Computed values

Crystal, Symmetry, System, measured, Method, Remark, Result
MgSeO4, Pmn21, -, -, PET-OMat-S (machine-learned potential), -, mean atomic volume 12.4 A^3/atom
cubic SrHfO3, Pm-3m, at 10 GPa, "SrHfO3 (Pnma): band gap 6.1 eV (film, spectroscopic ellipsometry)", HSE, -, calculated smallest valence-to-conduction band gap at the same k-point 5.715 eV
intermetallic Ba₂Ga₃Al, Cm, -, -, GGA-PBEsol, -, e-ph coupling constant 0.634; electron mean free path (EMFP) at 300 K 3.734 nm
intermetallic Pd₂CuAl₃, P4/mmm, -, -, PET-OMat-S (machine-learned potential), without LO-TO splitting, maximum zone-center phonon frequency (no LO-TO splitting) 306 cm^-1
ZnCd2C3N6, C2/m, "+2% biaxial strain in the (010) plane, other dimensions held", -, r²SCAN, -, mean nearest-neighbour distance 1.507 Å; shortest Cd–X distance (X in the first shell) 2.390 Å; longest Cd bond length in the first coordination shell 2.421 Å
Ga₃P₂As, P3m1, -, -, r²SCAN0, -, calculated smallest valence-to-conduction band gap at the same k-point 3.130 eV
Rb₂Cs₂OAt₂, I4/mmm, -, -, r²SCAN, doubtful, hole effective mass mh* harmonically averaged over directions 1.640 m₀
ScInAlN₃ (scandium indium aluminum nitride), P-3m1, -, -, LDA, -, ΔHf -1.23 eV/atom
scheelite-type ZnCaF₄, -, -, -, GGA-PBEsol, -, ΔHf -3.12 eV/atom
ZrIrCuIn, F-43m, -, -, HSE, -, bulk modulus 164 GPa
MgTiO3, Cmcm, -, MgTiO3 (R-3): volume 10.25 Å³/atom (diffraction), MACE-MPA-0 (machine-learned potential), -, mean atomic volume 9.9 A^3/atom
ScRbC₂O₆, R-3, -, -, LDA, -, mean atomic volume 12.7 A^3/atom
YAlO₃ (yttrium aluminum oxide), R-3c, -, -, B3PW91, -, calculated smallest valence-to-conduction band gap at the same k-point 7.170 eV
ScAgTe2, P-3m1, -, -, BEEF-vdW, -, ΔHf -0.78 eV/atom
CdNaPO₄, I-4, -3% biaxial strain in the (100) plane, -, r²SCAN+D3(BJ), -, mean high-frequency relative permittivity 2.485; zero-frequency electronic refractive index (directional average) 1.576
MgWSe₄ (magnesium tungsten selenide), P2/c, -, -, GGA-PBEsol, without LO-TO splitting, maximum zone-center phonon frequency (no LO-TO splitting) 268 cm^-1
MgSiO₃ ilmenite, -, "+4.5% uniaxial strain along [0001], other dimensions held", -, r²SCAN, -, mean nearest-neighbour distance 1.827 Å; shortest Si–X distance (X in the first shell) 1.780 Å; longest Si bond length in the first coordination shell 1.832 Å
BiSb₃STe₅, Pm, -1.2% uniaxial strain along [001], -, r²SCAN+D3(BJ), -, lattice parameter along the a axis 7.356 Å; lattice parameter b 4.251 Å; c-axis lattice parameter 10.43 Å; D_calc 6.494 g/cc; mean nearest-neighbour distance 2.920 Å; shortest Bi–X distance (X in the first shell) 2.943 Å
InGaSe₂ (indium gallium selenide), P3m1, at 0.5 GPa, -, PET-MAD-S 1.6+D3(BJ) (machine-learned potential), -, lowest ω_opt(Γ) (< 0 if imaginary) 21.11 cm^-1
HgZnSe₂ (mercury zinc selenide), P6₃mc, -, -, Stillinger-Weber (force field), without LO-TO splitting, maximum zone-center phonon frequency (no LO-TO splitting) 317 cm^-1
ZrTiSnSe₆ (zirconium titanium tin selenide), P3m1, +1.5% uniaxial strain along [0001], -, r²SCAN+D3(BJ), -, E(ε) − E(0) 0.544 meV/atom; uniaxial stress σ (positive in tension) 0.463 GPa
SrHfF₆ (strontium hafnium fluoride), Fm-3m, -, -, GGA-PBEsol, without LO-TO splitting, maximum zone-center phonon frequency (no LO-TO splitting) 622 cm^-1
intermetallic AuPt, P-6m2, -, -, HSE, -, mean density of states in a window of roughly ±0.2 eV centred on EF 0.545 states/eV per atom; average Fermi velocity 6.472 10⁵ m/s
GeSi5, I-4m2, -, -, LDA, -, mean atomic volume 20.1 A^3/atom